## Mn-Fe-Ni compound MnFe5Ni6 (#123), -2% biaxial strain in the (001) plane
MEAM (force field) results
cell volume per atom: 11.2 Å³ per atom

## SnGeCO (#156)
r2SCAN results
unit cell dimension a: 3.684 Å
unit-cell parameter c: 5.246 Å
density: 5.908 g/cm³
average nearest-neighbor distance ⟨d_NN⟩: 2.100 Å

## C5HfN8 (#82)
PBEsol results
remark: doubtful
electron effective mass m*: 2.10 m₀

## wurtzite indium nitride, at 4.5 GPa
PET-MAD-S 1.6 (machine-learned potential) results
remark: without LO-TO splitting
highest optical phonon frequency at Γ: 594 cm-1
experiment: InN (F-43m): highest zone-centre phonon 457 cm⁻¹ (film, Raman scattering)

## SnGe7SSe7 (#6)
HSE06@PBE results
calculated E_gap: 1.21 eV

## Ga3NPAs (#156)
PET-OMAD-S (machine-learned potential) results
G_Hill: 42.38 GPa
aggregate Young's modulus Y (VRH): 109.7 GPa
C11: 142.4 GPa
C12: 61.07 GPa
C13: 50.44 GPa
C33: 192.0 GPa

## titanium tantalum niobium carbide TiTaNbC3 (#164), P-3m1 order with 0% unlike pairs
WC results
mean density of states in a window of roughly ±0.4 eV centred on E_F: 0.307 states/eV per atom

## ordered Sn0.5Ge0.5O2 (#14)
rigid-ion Morse (force field) results
cell volume per atom: 10.6 Å³ per atom